DFT results

[DFT (r2SCAN)] Sc2GeTe in I-42d: ΔHf = -0.69 eV atom⁻¹
[r²SCAN+D3(BJ)] ordered ZrS₀.₅Se₁.₂₅Te₀.₂₅ in #156: ΔHf = -1.58 eV atom⁻¹
[MACE-MPA-0 (machine-learned potential)] PtSnY in #216 (remark: without LO-TO splitting): highest Γ-point phonon frequency = 131 cm^-1
[DFT (LDA)] Al₆NiPtTi₄ in #44: near-Fermi-level density of states (DOS, window half-width ≈ 0.4 eV) = 0.727 states/eV per atom
[DD-RSH-CAM] NbO₈VY₂ in #119: calculated Eg = 6.60 eV
[DFT (r2SCAN)] AlRu₄Ti₅ in #123: compression modulus = 197 GPa
[DFT (r2SCAN)] AuY in #63: near-Fermi-level density of states (DOS, window half-width ≈ 0.2 eV) = 0.697 states/eV per atom, mean carrier speed at the Fermi energy = 3.859 10⁵ m/s
[DFT-PBEsol] SrIrNi in Imma, +1.6% uniaxial strain along [100]: calculated Eg = 0.00 eV
[DFT-PBEsol] Au₆CoMnPd in #8: total magnetic moment per atom = 0.68 Bohr magnetons per atom
[rev-vdW-DF2] C₃Ti₂V₂ in #160, (0001) biaxial strain, ε = +1%: near-Fermi-level density of states (DOS, window half-width ≈ 0.2 eV) = 0.524 states/eV per atom
[PET-OMat-S (machine-learned potential)] Ba₂CaMoO₆ in #12: volume per atom = 15.2 Å^3/atom [experiment: Ba2CaMoO6 (Fm-3m): volume 14.71 Å³/atom (diffraction)]
[hybrid DFT (HSE06)] LaO₆OsRa₂ in #225, (001) biaxial strain, ε = +3%: calculated Eg = 1.87 eV